Relaxed structures from a DFT study of Ta on B's site in BAs (F-43m)

They can include metastable forms and reference structures, such as a clean host or a free molecule. Learned potentials proposed many of the starting structures, and made any amorphous part.

A periodic cell (As64B63Ta, charge -1, atomic moments summing to 0.6 μB), relaxed in r2SCAN with forces of up to 0.16 eV/Å left:
128
Lattice="-9.5689 0 9.5689 0 9.5689 9.5689 -9.5689 9.5689 0" pbc="T T T"
B -7.166 9.569 2.415
B -9.571 11.976 2.419
As -3.586 3.592 3.581
As -5.982 5.988 3.579
As -8.375 8.364 3.584
As -10.776 10.766 3.588
B -7.149 2.42 4.733
B -4.77 0.002 4.768
B -2.384 2.399 4.778
B -9.563 4.792 4.776
B -4.782 4.794 4.776
B -11.955 7.179 4.776
B -7.177 7.19 4.775
B -9.565 9.575 4.776
As -5.978 3.598 5.97
As -8.368 6 5.959
As -3.585 5.988 5.976
As -10.76 8.377 5.972
As -5.977 8.377 5.974
As -13.14 10.771 5.961
As -8.37 10.768 5.973
As -10.76 13.164 5.974
B -4.745 2.418 7.146
B -7.149 4.843 7.143
B -9.587 2.465 7.153
B -11.957 4.784 7.179
B -2.381 4.797 7.172
B -14.336 7.163 7.176
B -9.566 7.185 7.172
B -4.779 7.189 7.173
B -11.956 9.574 7.171
B -7.173 9.575 7.17
B -2.424 9.566 7.158
B -9.564 11.968 7.169
As -15.392 10.741 8.344
Ta -8.422 1.172 8.408
As -8.356 3.799 8.398
As -10.776 5.999 8.373
As -5.963 5.999 8.363
As -13.142 8.365 8.369
As -8.369 8.379 8.367
As -3.588 8.363 8.37
As -10.76 10.77 8.366
As -5.976 10.768 8.367
As -13.141 13.174 8.364
As -8.369 13.164 8.366
As -10.766 15.561 8.37
B -7.146 2.506 9.58
B -9.6 4.842 9.601
B -4.774 4.796 9.562
B -11.961 7.183 9.566
B -7.175 7.184 9.563
B -14.318 9.548 9.583
B -9.566 9.574 9.564
B -4.779 9.575 9.563
B -11.955 11.967 9.562
B -7.173 11.967 9.561
B -2.427 11.974 9.574
B -9.564 14.364 9.56
B -11.945 16.765 9.585
As -10.721 18.003 10.722
As -10.764 3.583 10.76
As -13.158 5.983 10.76
As -8.374 6 10.775
As -15.558 8.378 10.756
As -10.762 8.375 10.761
As -5.974 8.377 10.757
As -13.144 10.765 10.765
As -8.368 10.769 10.757
As -3.593 10.766 10.778
As -15.52 13.174 10.774
As -10.758 13.165 10.756
As -5.979 13.163 10.759
As -13.143 15.56 10.752
As -8.375 15.56 10.764
As -18.016 10.692 10.879
B -7.178 14.366 11.945
B -9.589 16.761 11.947
B -11.956 4.787 11.953
B -7.177 4.788 11.959
B -14.355 7.185 11.952
B -9.568 7.182 11.957
B -4.777 7.18 11.953
B -11.96 9.572 11.953
B -7.174 9.573 11.953
B -14.343 11.955 11.965
B -9.565 11.965 11.952
B -4.783 11.966 11.951
B -11.956 14.36 11.954
B -11.955 19.121 11.952
As -8.372 8.361 13.138
As -10.77 10.763 13.139
As -5.963 10.77 13.138
As -8.367 13.174 13.137
As -15.542 15.549 13.148
As -10.755 15.556 13.145
As -13.146 17.948 13.145
As -10.763 5.983 13.153
As -13.157 8.376 13.151
As -15.544 10.762 13.157
As -17.941 13.162 13.159
As -13.145 13.157 13.154
B -9.559 4.787 14.345
B -11.956 7.184 14.349
B -7.175 7.169 14.34
B -9.591 9.539 14.304
B -14.354 9.576 14.346
B -16.741 11.965 14.347
B -14.347 14.352 14.348
B -11.956 11.953 14.351
As -8.329 10.715 15.358
As -10.763 8.376 15.55
As -13.162 10.76 15.538
As -15.545 13.158 15.544
As -10.762 13.166 15.536
As -17.941 15.541 15.535
As -13.145 15.545 15.544
As -15.507 17.917 15.515
B -7.107 9.536 16.637
B -14.349 11.964 16.738
B -16.74 14.356 16.737
B -19.129 16.725 16.721
As -13.161 13.161 17.942
As -15.538 15.541 17.94
As -10.905 10.671 18.034
As -17.96 17.841 17.957
B -14.35 14.355 19.127
B -16.728 16.724 19.126

A periodic cell (As64B63Ta, charge +1, atomic moments summing to 0.6 μB), relaxed in r2SCAN with forces of up to 0.13 eV/Å left:
128
Lattice="-9.5689 0 9.5689 0 9.5689 9.5689 -9.5689 9.5689 0" pbc="T T T"
B -4.779 2.399 2.383
B -7.171 4.795 2.38
B -7.164 9.563 2.418
B -9.573 11.977 2.419
As -3.582 3.593 3.579
As -5.978 5.99 3.578
As -8.38 8.364 3.589
As -10.774 10.76 3.59
B -7.141 2.433 4.726
B -4.776 0.006 4.774
B -2.382 2.4 4.774
B -9.562 4.793 4.776
B -4.772 4.8 4.766
B -11.957 7.179 4.781
B -7.171 7.19 4.772
B -9.565 9.574 4.78
As -5.967 3.607 5.958
As -8.37 6.006 5.957
As -3.583 5.989 5.973
As -10.76 8.378 5.974
As -5.979 8.377 5.977
As -13.135 10.768 5.959
As -8.372 10.767 5.979
As -10.761 13.16 5.976
B -4.735 2.433 7.133
B -7.139 4.843 7.131
B -11.962 4.787 7.188
B -2.384 4.795 7.165
B -0.004 7.146 7.152
B -14.341 7.166 7.188
B -9.564 7.186 7.172
B -4.778 7.186 7.167
B -11.953 9.575 7.171
B -7.173 9.574 7.172
B -2.427 9.559 7.157
B -9.564 11.967 7.171
Ta -8.424 1.151 8.414
As -8.336 3.776 8.376
As -10.769 5.999 8.368
As -5.961 6.003 8.368
As -13.137 8.368 8.367
As -8.368 8.38 8.367
As -3.594 8.361 8.376
As -15.385 10.786 8.353
As -10.758 10.77 8.367
As -5.979 10.766 8.371
As -13.135 13.177 8.369
As -8.371 13.16 8.37
As -10.773 15.548 8.376
B -7.108 2.488 9.575
B -14.35 4.785 9.566
B -9.588 4.827 9.593
B -4.777 4.794 9.56
B -11.958 7.18 9.572
B -7.173 7.185 9.563
B -14.32 9.552 9.584
B -9.566 9.573 9.564
B -4.781 9.572 9.564
B -11.954 11.965 9.562
B -7.173 11.966 9.563
B -2.426 11.974 9.58
B -9.566 14.358 9.562
B -7.161 16.714 9.572
B -11.955 16.753 9.582
As -10.746 17.971 10.742
As -10.764 3.584 10.762
As -13.155 5.982 10.761
As -8.369 6.002 10.772
As -15.556 8.374 10.759
As -10.761 8.377 10.76
As -5.975 8.377 10.759
As -13.14 10.769 10.767
As -8.368 10.77 10.756
As -3.596 10.76 10.778
As -15.512 13.188 10.796
As -10.761 13.163 10.758
As -5.979 13.16 10.761
As -8.381 15.548 10.772
As -13.149 15.555 10.761
As -17.987 10.719 10.883
B -11.955 4.788 11.954
B -7.187 4.791 11.966
B -14.349 7.183 11.953
B -9.572 7.178 11.956
B -4.78 7.179 11.956
B -11.96 9.566 11.955
B -7.173 9.573 11.951
B -14.345 11.947 11.969
B -9.565 11.965 11.95
B -11.958 14.355 11.957
B -9.587 16.753 11.954
B -11.959 19.122 11.957
As -8.37 8.364 13.134
As -10.771 10.767 13.135
As -5.963 10.769 13.135
As -8.372 13.178 13.132
As -10.763 5.982 13.153
As -13.157 8.376 13.152
As -15.543 10.762 13.168
As -17.941 13.164 13.168
As -13.151 13.16 13.157
As -15.541 15.551 13.153
As -10.762 15.554 13.15
As -13.151 17.944 13.151
B -9.567 4.786 14.347
B -11.956 7.182 14.346
B -7.186 7.17 14.344
B -9.592 9.544 14.305
B -14.352 9.57 14.349
B -11.963 11.948 14.349
B -16.744 11.962 14.352
B -14.352 14.351 14.354
As -8.34 10.755 15.361
As -10.764 8.374 15.548
As -13.169 10.763 15.54
As -15.549 13.156 15.548
As -10.781 13.181 15.526
As -17.941 15.536 15.537
As -13.15 15.548 15.546
As -15.51 17.91 15.52
B -7.116 9.555 16.647
B -14.353 11.962 16.743
B -9.591 12.016 16.694
B -16.744 14.352 16.741
As -13.167 13.161 17.943
As -15.541 15.534 17.941
As -10.909 10.698 18.005
As -17.976 17.814 17.973

A periodic cell (As27B26Ta, charge +2), relaxed in r2SCAN with forces of up to 0.29 eV/Å left:
54
Lattice="-7.1767 0 7.1767 0 7.1767 7.1767 -7.1767 7.1767 0" pbc="T T T"
B -2.429 2.401 0.028
B -4.779 4.75 0.033
B -4.765 2.411 2.361
B -2.395 4.781 2.412
B -4.778 7.149 2.441
B -7.203 9.577 2.44
As -3.594 3.583 3.591
As -6.006 5.966 3.596
As -8.387 8.35 3.595
B -2.365 2.407 4.766
B -9.59 4.771 4.82
B -4.77 4.81 4.769
B -7.188 7.167 4.801
B -2.434 7.152 4.792
B -4.798 9.557 4.805
B -7.202 11.921 4.797
As -5.988 3.735 5.977
As -8.383 5.972 5.989
As -3.601 5.969 5.995
As -10.62 8.367 5.978
As -5.994 8.361 5.99
As -8.387 10.752 5.996
Ta -6.069 1.114 6.068
B -7.213 4.795 7.221
B -9.56 7.14 7.223
B -4.798 7.168 7.186
B -11.918 9.599 7.202
B -7.187 9.555 7.187
B -9.582 11.949 7.187
As -8.388 3.573 8.391
As -10.781 5.965 8.393
As -5.99 5.973 8.376
As -8.385 8.364 8.377
As -3.597 8.352 8.378
As -10.76 10.774 8.418
As -6.006 10.755 8.383
As -8.376 13.15 8.38
As -13.213 8.315 8.542
B -4.822 4.771 9.587
B -7.21 7.146 9.555
B -9.586 9.533 9.584
B -7.199 11.948 9.582
B -9.581 14.337 9.578
As -5.988 8.374 10.605
As -8.382 5.972 10.79
As -10.781 8.362 10.788
As -13.171 10.751 10.791
As -8.421 10.778 10.753
As -10.759 13.117 10.755
B -4.752 7.161 11.897
B -7.21 9.603 11.888
As -8.522 8.311 13.229
As -10.788 10.748 13.175
As -13.232 13.008 13.248

A periodic cell (As64B63Ta, charge +2), relaxed in r2SCAN with forces of up to 0.12 eV/Å left:
128
Lattice="-9.5689 0 9.5689 0 9.5689 9.5689 -9.5689 9.5689 0" pbc="T T T"
B -4.785 4.789 0.003
B -4.773 2.401 2.38
B -0.01 2.415 2.425
B -7.166 4.791 2.383
B -7.159 9.558 2.426
As -3.578 3.594 3.577
As -5.975 5.991 3.576
As -8.382 8.359 3.594
As -10.775 10.755 3.592
B -7.128 2.439 4.724
B -4.777 0.01 4.776
B -2.381 2.401 4.772
B -9.559 4.79 4.778
B -4.763 4.806 4.762
B -0.004 4.789 4.784
B -11.959 7.179 4.784
B -7.167 7.186 4.774
B -9.565 9.573 4.782
B -4.784 9.566 4.782
B -7.177 11.963 4.787
As -5.955 3.614 5.955
As -8.372 6.006 5.959
As -3.578 5.991 5.974
As -10.76 8.377 5.975
As -5.979 8.376 5.979
As -13.13 10.765 5.957
As -8.372 10.766 5.98
As -10.762 13.158 5.978
B -4.725 2.439 7.128
B -7.13 4.843 7.129
B -11.97 4.793 7.193
B -2.384 4.791 7.165
B -14.348 7.17 7.192
B -9.564 7.187 7.172
B -4.775 7.186 7.166
B -11.951 9.574 7.172
B -7.173 9.573 7.172
B -2.427 9.558 7.157
B -9.565 11.965 7.172
B -4.788 11.963 7.176
B -7.178 14.351 7.176
B -9.585 16.711 7.161
As -8.35 3.771 8.348
As -15.368 10.791 8.347
Ta -8.426 1.143 8.423
As -10.77 6.003 8.366
As -5.959 6.006 8.371
As -13.136 8.367 8.366
As -8.368 8.381 8.368
As -3.594 8.36 8.381
As -10.757 10.769 8.367
As -5.981 10.766 8.371
As -13.132 13.177 8.371
As -8.372 13.156 8.371
As -10.78 15.538 8.381
B -9.588 4.825 9.587
B -4.778 4.79 9.558
B -11.958 7.181 9.573
B -7.173 7.187 9.563
B -14.314 9.551 9.585
B -9.565 9.573 9.564
B -4.782 9.572 9.564
B -16.674 12.034 9.574
B -11.951 11.964 9.563
B -7.173 11.964 9.564
B -2.425 11.983 9.577
B -9.566 14.353 9.565
B -11.96 16.743 9.583
B -7.163 16.712 9.583
As -10.744 17.947 10.745
As -10.763 3.588 10.762
As -13.155 5.985 10.761
As -8.367 6.003 10.769
As -15.553 8.377 10.761
As -10.761 8.379 10.759
As -5.975 8.377 10.759
As -13.136 10.77 10.769
As -8.368 10.769 10.756
As -3.592 10.755 10.773
As -15.516 13.192 10.801
As -10.76 13.16 10.76
As -5.979 13.157 10.761
As -8.382 15.538 10.779
As -13.155 15.551 10.766
As -17.982 10.726 10.907
B -11.956 4.793 11.954
B -7.194 4.793 11.969
B -14.347 7.185 11.953
B -9.574 7.181 11.957
B -4.784 7.179 11.957
B -11.958 9.565 11.957
B -7.172 9.574 11.95
B -14.347 11.944 11.968
B -9.563 11.964 11.951
B -11.959 14.351 11.958
B -9.584 16.743 11.96
B -11.953 19.121 11.953
As -8.367 8.368 13.135
As -10.77 10.77 13.135
As -5.958 10.765 13.13
As -8.371 13.177 13.131
As -10.762 5.984 13.154
As -13.155 8.377 13.153
As -15.543 10.766 13.174
As -17.942 13.167 13.176
As -13.156 13.162 13.155
As -15.544 15.552 13.156
As -10.767 15.55 13.155
As -13.152 17.94 13.151
B -11.955 7.184 14.345
B -7.194 7.17 14.347
B -9.587 9.551 14.313
B -11.969 11.943 14.346
B -14.356 14.35 14.355
As -8.349 10.791 15.367
As -13.176 10.766 15.541
As -10.802 13.192 15.515
As -17.942 15.535 15.544
As -13.157 15.552 15.543
As -15.517 17.908 15.516
As -10.764 8.376 15.551
As -15.551 13.157 15.551
B -7.105 9.568 16.672
B -9.576 12.034 16.673
As -13.177 13.168 17.941
As -15.546 15.535 17.94
As -10.907 10.728 17.977
As -18.005 17.799 18.002

A periodic cell (As27B26Ta, charge +2, atomic moments summing to 1.3 μB), relaxed in r2SCAN with forces of up to 0.45 eV/Å left:
54
Lattice="-7.1767 0 7.1767 0 7.1767 7.1767 -7.1767 7.1767 0" pbc="T T T"
B -0.02 2.412 2.432
B -2.402 4.775 2.404
B -4.765 7.158 2.431
As -3.596 3.58 3.588
As -5.994 5.978 3.594
As -8.377 8.361 3.596
B -2.383 2.397 4.765
B -9.583 4.775 4.814
B -4.78 4.793 4.767
B -2.446 7.147 4.779
B -7.186 7.169 4.795
B -4.796 9.559 4.798
B -7.207 11.91 4.782
As -5.977 3.718 6.004
As -8.38 5.976 5.99
As -3.613 5.969 5.982
As -10.634 8.38 6.009
As -5.991 8.364 5.987
As -8.388 10.741 5.983
Ta -6.104 1.074 6.104
B -7.213 4.794 7.217
B -2.397 4.781 7.153
B -9.56 7.142 7.219
B -4.803 7.166 7.183
B -11.888 9.637 7.207
B -7.19 9.551 7.184
B -2.437 9.578 7.202
B -4.777 11.919 7.202
As -8.389 3.574 8.384
As -10.78 5.965 8.384
As -5.993 5.974 8.379
As -8.383 8.363 8.38
As -3.605 8.36 8.375
As -5.994 10.748 8.376
As -10.742 10.794 8.438
As -8.405 13.12 8.401
As -13.15 8.382 8.544
B -4.772 9.58 9.543
B -4.815 4.787 9.594
B -7.22 7.137 9.552
B -2.397 7.178 9.568
B -9.571 9.542 9.592
B -7.179 11.953 9.571
As -5.996 8.368 10.603
As -8.39 5.965 10.784
As -10.775 8.364 10.788
As -13.168 10.756 10.79
As -8.402 10.776 10.771
As -10.761 13.131 10.773
B -4.778 7.161 11.906
B -7.21 9.572 11.901
As -8.559 8.298 13.232
As -10.782 10.75 13.171
As -13.246 12.972 13.246

A periodic cell (As27B26Ta, charge +2), relaxed in HSE06:
54
Lattice="-7.1767 0 7.1767 0 7.1767 7.1767 -7.1767 7.1767 0" pbc="T T T"
B -2.429 2.401 0.03
B -4.78 4.748 0.034
B -4.762 2.414 2.361
B -2.393 4.784 2.414
B -4.784 7.147 2.44
B -7.203 9.569 2.438
As -3.592 3.586 3.592
As -6.01 5.965 3.597
As -8.387 8.345 3.595
B -2.361 2.41 4.766
B -4.766 4.814 4.769
B -7.192 7.164 4.805
B -2.433 7.158 4.794
B -4.802 9.553 4.808
B -7.196 11.923 4.798
As -5.986 3.736 5.976
As -8.388 5.969 5.99
As -3.601 5.974 5.998
As -10.619 8.37 5.978
As -5.998 8.357 5.99
As -8.383 10.753 5.999
Ta -6.059 1.123 6.062
B -7.215 4.792 7.223
B -9.563 7.138 7.225
B -4.803 7.168 7.189
B -11.916 9.603 7.192
B -7.189 9.552 7.19
B -9.577 11.955 7.186
As -8.388 3.569 8.393
As -10.785 5.964 8.395
As -5.993 5.971 8.378
As -3.597 8.347 8.377
As -8.388 8.362 8.378
As -10.756 10.778 8.417
As -6.011 10.754 8.382
As -8.37 13.154 8.382
As -13.222 8.304 8.529
B -4.825 4.768 9.589
B -7.212 7.145 9.559
B -9.589 9.531 9.587
B -7.2 11.95 9.583
B -9.579 14.336 9.578
As -5.987 8.374 10.608
As -8.422 10.78 10.749
As -10.756 13.115 10.749
As -8.38 5.974 10.796
As -10.788 8.358 10.787
As -13.175 10.745 10.789
B -4.746 7.166 11.896
B -7.203 9.608 11.888
B -9.594 11.943 12
As -8.515 8.324 13.222
As -10.793 10.742 13.178
As -13.216 13.015 13.236

A periodic cell (As27B26Ta, charge +1, net moment 1 μB), relaxed in HSE06 with forces of up to 0.11 eV/Å left:
54
Lattice="-7.1767 0 7.1767 0 7.1767 7.1767 -7.1767 7.1767 0" pbc="T T T"
B -2.398 4.778 2.409
B -4.777 7.167 2.434
B -7.187 9.575 2.433
As -3.599 3.576 3.586
As -6.008 5.974 3.581
As -8.379 8.345 3.579
B -2.365 2.397 4.759
B -9.591 4.769 4.822
B -4.778 4.809 4.761
B -7.19 7.165 4.798
B -2.435 7.153 4.805
B -4.801 9.556 4.811
B -7.202 11.923 4.81
Ta -6.038 1.139 6.038
As -5.965 3.731 5.995
As -8.385 5.971 5.991
As -3.607 5.962 5.992
As -10.62 8.391 5.999
As -5.999 8.357 5.989
As -8.395 10.747 5.993
B -7.21 4.789 7.219
B -9.564 7.144 7.222
B -4.804 7.163 7.188
B -11.892 9.628 7.211
B -7.193 9.55 7.189
B -2.427 9.565 7.203
B -9.588 11.944 7.192
B -4.791 11.928 7.206
As -8.361 13.16 8.324
As -8.386 3.564 8.386
As -10.788 5.966 8.388
As -5.996 5.969 8.383
As -3.598 8.349 8.376
As -8.39 8.36 8.383
As -10.752 10.784 8.43
As -6.006 10.753 8.38
As -13.181 8.347 8.497
B -4.773 9.578 9.534
B -7.22 7.138 9.558
B -9.581 9.539 9.601
B -11.996 11.954 9.603
B -7.205 11.957 9.567
B -9.57 14.328 9.563
As -5.996 8.368 10.593
As -8.39 5.965 10.798
As -10.777 8.359 10.797
As -13.175 10.755 10.799
As -8.404 10.784 10.759
As -10.754 13.132 10.76
B -4.775 7.162 11.896
B -7.214 9.576 11.888
As -10.789 10.746 13.18
As -8.513 8.271 13.267
As -13.278 13.02 13.29

A periodic cell (As27B26Ta, charge -1, net moment 1 μB), relaxed in HSE06 with forces of up to 0.11 eV/Å left:
54
Lattice="-7.1767 0 7.1767 0 7.1767 7.1767 -7.1767 7.1767 0" pbc="T T T"
B -2.407 4.77 2.405
B -4.782 7.183 2.425
B -7.174 9.572 2.426
As -3.607 3.567 3.586
As -5.998 5.971 3.578
As -8.38 8.355 3.578
B -9.585 4.771 4.816
B -4.782 4.802 4.773
B -7.188 7.164 4.796
B -2.435 7.158 4.805
B -9.546 9.569 4.772
B -4.798 9.559 4.809
B -7.197 11.932 4.817
Ta -6.029 1.15 6.003
As -5.935 3.729 6.028
As -8.385 5.97 5.996
As -3.6 5.953 5.988
As -10.622 8.408 6.019
As -5.997 8.358 5.99
As -8.399 10.754 5.989
B -7.205 4.789 7.212
B -9.563 7.153 7.216
B -4.801 7.158 7.19
B -11.879 9.649 7.227
B -7.194 9.553 7.191
B -2.424 9.556 7.184
B -4.799 11.934 7.185
B -9.579 11.95 7.21
As -8.337 13.176 8.31
As -8.385 3.559 8.376
As -10.794 5.971 8.377
As -6.002 5.963 8.385
As -8.394 8.358 8.388
As -3.592 8.355 8.377
As -10.745 10.785 8.436
As -5.994 10.758 8.378
As -13.191 8.344 8.462
B -4.785 9.565 9.535
B -7.227 7.129 9.551
B -9.571 9.551 9.616
B -11.985 11.961 9.613
B -7.206 11.955 9.571
B -9.566 14.322 9.565
As -6.011 8.346 10.573
As -8.396 5.961 10.794
As -10.775 8.354 10.794
As -13.18 10.763 10.799
As -8.373 10.768 10.779
As -10.765 13.158 10.777
B -4.806 7.174 11.888
B -7.241 9.509 11.892
As -10.781 10.754 13.179
As -8.514 8.245 13.268
As -13.321 13.032 13.317

A periodic cell (As27B26Ta, charge -4), relaxed in HSE06 with forces of up to 0.30 eV/Å left:
54
Lattice="-7.1767 0 7.1767 0 7.1767 7.1767 -7.1767 7.1767 0" pbc="T T T"
B -2.412 4.772 2.387
B -4.803 7.188 2.418
B -7.173 9.557 2.421
As -3.61 3.568 3.592
As -5.988 5.964 3.586
As -8.392 8.37 3.588
B -9.576 4.776 4.816
B -4.766 4.806 4.806
B -2.441 7.148 4.807
B -7.188 7.168 4.798
B -9.552 9.589 4.803
B -4.801 9.556 4.811
B -7.208 11.916 4.807
Ta -6.001 1.195 5.925
As -3.587 5.95 5.995
As -8.384 5.971 6.007
As -5.993 8.363 6.006
As -10.664 8.507 6.046
As -8.403 10.768 5.994
As -5.838 3.703 6.074
B -7.169 4.776 7.203
B -9.584 7.193 7.194
B -4.794 7.154 7.194
B -2.417 9.546 7.179
B -7.2 9.561 7.195
B -4.805 11.938 7.176
B -9.546 11.984 7.241
B -11.855 9.688 7.337
As -8.296 13.235 8.328
As -8.375 3.553 8.369
As -10.807 5.987 8.364
As -5.993 5.952 8.388
As -8.401 8.36 8.388
As -3.583 8.358 8.383
As -5.995 10.772 8.384
As -13.133 8.417 8.46
As -10.702 10.813 8.46
B -7.219 7.13 9.526
B -4.794 9.555 9.539
B -9.56 9.569 9.635
B -11.955 11.963 9.629
B -7.219 11.961 9.59
B -9.566 14.316 9.591
As -6.034 8.323 10.591
As -8.396 5.961 10.776
As -10.777 8.346 10.788
As -8.353 10.738 10.805
As -13.186 10.758 10.788
As -10.786 13.18 10.802
B -5.009 6.95 11.846
B -7.416 9.329 11.834
As -8.511 8.28 13.184
As -10.774 10.755 13.189
As -13.248 13.023 13.175

A periodic cell (As27B26Ta, charge -3, net moment 1 μB), relaxed in HSE06 with forces of up to 0.29 eV/Å left:
54
Lattice="-7.1767 0 7.1767 0 7.1767 7.1767 -7.1767 7.1767 0" pbc="T T T"
B -2.414 4.764 2.382
B -4.794 7.184 2.419
B -7.173 9.559 2.419
As -3.612 3.566 3.59
As -5.986 5.967 3.591
As -8.389 8.37 3.592
B -9.58 4.775 4.816
B -4.76 4.806 4.801
B -2.44 7.14 4.803
B -7.187 7.169 4.799
B -9.551 9.594 4.801
B -4.8 9.556 4.807
B -7.213 11.915 4.803
Ta -5.995 1.193 5.941
As -8.383 5.971 6
As -3.585 5.952 5.999
As -5.995 8.362 6.002
As -8.403 10.772 5.999
As -5.83 3.701 6.076
As -10.657 8.514 6.064
B -7.173 4.772 7.193
B -9.583 7.185 7.192
B -4.797 7.155 7.197
B -2.422 9.546 7.171
B -7.2 9.56 7.197
B -4.805 11.933 7.168
B -9.546 11.986 7.25
B -11.832 9.699 7.329
As -8.3 13.239 8.341
As -8.376 3.549 8.359
As -5.999 5.949 8.385
As -10.804 5.981 8.358
As -13.142 8.394 8.448
As -8.405 8.357 8.385
As -3.586 8.355 8.386
As -6 10.772 8.385
As -10.703 10.821 8.476
B -7.237 7.117 9.525
B -4.802 9.553 9.549
B -9.558 9.569 9.635
B -11.962 11.97 9.632
B -7.214 11.966 9.591
B -9.569 14.321 9.595
As -6.046 8.312 10.58
As -8.406 5.949 10.771
As -10.772 8.345 10.789
As -8.353 10.749 10.8
As -13.187 10.759 10.788
As -10.783 13.18 10.8
B -7.394 9.363 11.85
B -4.987 6.974 11.856
As -8.514 8.277 13.177
As -10.777 10.752 13.184
As -13.251 13.018 13.172

A periodic cell (As27B26Ta, net moment 2 μB), relaxed in HSE06:
54
Lattice="-7.1767 0 7.1767 0 7.1767 7.1767 -7.1767 7.1767 0" pbc="T T T"
B -2.401 4.777 2.411
B -4.782 7.169 2.435
B -7.186 9.574 2.434
As -3.601 3.576 3.591
As -6.002 5.968 3.585
As -8.384 8.353 3.584
B -4.777 4.809 4.774
B -7.19 7.164 4.8
B -2.435 7.158 4.805
B -9.542 9.577 4.772
B -4.8 9.556 4.808
B -7.198 11.925 4.813
Ta -6.04 1.133 6.039
As -5.985 3.736 5.985
As -8.388 5.969 5.993
As -3.6 5.96 5.995
As -10.618 8.369 5.983
As -5.997 8.357 5.991
As -8.394 10.753 5.995
B -7.215 4.797 7.218
B -9.559 7.143 7.22
B -4.801 7.163 7.192
B -11.913 9.622 7.211
B -7.191 9.553 7.192
B -2.427 9.568 7.191
B -9.582 11.947 7.204
B -4.789 11.928 7.193
As -8.347 13.168 8.326
As -8.387 3.565 8.385
As -10.79 5.969 8.386
As -5.999 5.968 8.385
As -8.389 8.359 8.386
As -3.592 8.354 8.377
As -10.761 10.77 8.416
As -5.999 10.757 8.381
As -13.211 8.32 8.5
B -4.776 9.575 9.543
B -7.217 7.14 9.566
B -9.585 9.541 9.599
B -11.992 11.949 9.598
B -7.206 11.957 9.57
B -9.565 14.325 9.564
As -5.994 8.362 10.612
As -8.389 5.967 10.8
As -10.779 8.353 10.793
As -13.179 10.756 10.796
As -8.394 10.774 10.755
As -10.758 13.139 10.754
B -4.751 7.157 11.904
B -7.226 9.593 11.911
B -9.588 11.945 11.989
As -8.509 8.291 13.236
As -10.785 10.75 13.176
As -13.266 13.026 13.27

A periodic cell (As27B26Ta), relaxed in HSE06 with forces of up to 0.18 eV/Å left:
54
Lattice="-7.1767 0 7.1767 0 7.1767 7.1767 -7.1767 7.1767 0" pbc="T T T"
B -2.404 4.771 2.413
B -4.776 7.177 2.43
B -7.18 9.571 2.43
As -3.607 3.564 3.587
As -6.005 5.976 3.576
As -8.378 8.348 3.576
B -9.587 4.773 4.816
B -4.789 4.799 4.763
B -7.188 7.166 4.796
B -2.433 7.157 4.808
B -9.552 9.558 4.763
B -4.798 9.558 4.811
B -7.2 11.926 4.814
Ta -6.019 1.151 6.01
As -5.946 3.721 6.023
As -8.384 5.973 5.992
As -3.608 5.957 5.987
As -10.629 8.411 6.033
As -5.997 8.358 5.988
As -8.401 10.745 5.987
B -7.205 4.785 7.216
B -9.567 7.151 7.22
B -4.804 7.16 7.189
B -7.195 9.552 7.19
B -2.422 9.556 7.197
B -11.865 9.651 7.222
B -9.584 11.949 7.193
B -4.797 11.933 7.198
As -8.348 13.173 8.301
As -8.387 3.56 8.385
As -10.79 5.967 8.385
As -5.999 5.966 8.384
As -8.394 8.359 8.385
As -3.597 8.354 8.376
As -10.741 10.799 8.436
As -5.998 10.754 8.378
As -13.157 8.37 8.475
B -7.229 7.133 9.549
B -4.787 9.562 9.531
B -9.576 9.547 9.607
B -11.992 11.959 9.609
B -7.205 11.961 9.561
B -9.566 14.326 9.559
As -6.016 8.356 10.573
As -8.393 5.962 10.796
As -10.771 8.361 10.799
As -13.174 10.761 10.802
As -8.392 10.783 10.767
As -10.757 13.142 10.768
B -4.818 7.161 11.884
B -7.225 9.525 11.877
As -10.781 10.752 13.179
As -8.509 8.243 13.294
As -13.316 13.023 13.326

A periodic cell (As27B26Ta, charge -2, net moment 2 μB), relaxed in HSE06 with forces of up to 0.17 eV/Å left:
54
Lattice="-7.1767 0 7.1767 0 7.1767 7.1767 -7.1767 7.1767 0" pbc="T T T"
B -2.416 4.761 2.402
B -4.798 7.183 2.423
B -7.181 9.573 2.435
As -3.622 3.563 3.596
As -6 5.97 3.585
As -8.386 8.358 3.586
B -9.577 4.769 4.818
B -4.79 4.798 4.793
B -2.453 7.14 4.794
B -7.19 7.166 4.803
B -9.555 9.573 4.786
B -4.799 9.556 4.809
B -7.192 11.933 4.808
Ta -6.042 1.2 5.982
As -3.601 5.947 5.993
As -8.383 5.967 6.005
As -10.658 8.405 6.012
As -5.995 8.358 5.998
As -8.394 10.765 5.994
As -5.891 3.726 6.086
B -7.195 4.787 7.223
B -9.574 7.162 7.215
B -4.8 7.155 7.195
B -7.197 9.557 7.194
B -2.425 9.55 7.177
B -4.801 11.936 7.179
B -9.556 11.973 7.225
B -11.876 9.668 7.3
As -8.309 13.218 8.311
As -8.387 3.553 8.375
As -10.802 5.974 8.38
As -6 5.958 8.392
As -8.396 8.358 8.391
As -3.589 8.353 8.381
As -10.706 10.796 8.432
As -6.003 10.77 8.38
As -13.149 8.41 8.473
B -7.225 7.12 9.546
B -4.799 9.559 9.54
B -9.564 9.562 9.622
B -11.968 11.954 9.61
B -7.217 11.967 9.576
B -9.56 14.316 9.571
As -6.017 8.322 10.594
As -8.403 5.953 10.784
As -10.779 8.349 10.785
As -13.179 10.762 10.793
As -8.364 10.762 10.783
As -10.757 13.157 10.774
B -7.361 9.409 11.85
B -4.825 7.09 11.891
As -8.532 8.278 13.181
As -10.779 10.752 13.183
As -13.22 13.055 13.201
